Computed values

Ge1 N4 Si2 (Pm), biaxially strained by -1.2% in the (100) plane by HSE06@PBE => calculated lowest direct bandgap 5.563 eV
ordered Sn0.5Ge0.5N (Ima2), biaxially strained by -1.5% in the (010) plane by PBE0@PBE => calculated lowest direct bandgap 2.679 eV
α-cristobalite-like carbon dioxide, at 4 GPa by GW (G0W0@PBE) => calculated lowest direct bandgap 9.819 eV
ordered Mg0.5Zn0.5O (P3m1) by optB88-vdW => calculated lowest direct bandgap 1.724 eV; vs lab value: Mg0.5Zn0.5O (alloy, P63mc): band gap 4.5 eV (film)
zinc-blende AlAs (F-43m), -3% biaxial strain in the (001) plane by PBE0@PBE => calculated lowest direct bandgap 3.354 eV; vs lab value: unstrained AlAs (zincblende, F-43m): smallest direct gap 3.14 eV (300 K, transmission)
gallium(II) selenide, 2D slab by PBE => calculated lowest direct bandgap 1.914 eV
titania (Pbcn), at the lattice parameters of SnO2 by r2SCANh => calculated lowest direct bandgap 3.395 eV; vs lab value: unstrained TiO2 (anatase, I41/amd): smallest direct gap 3.5 eV
GaAl2N3 (C222), at 2.5 GPa by PBEsol => calculated lowest direct bandgap 3.295 eV; vs lab value: GaAl2N3 (alloy, P63mc): band gap 4.87 eV (film, optical transmittance and reflectance)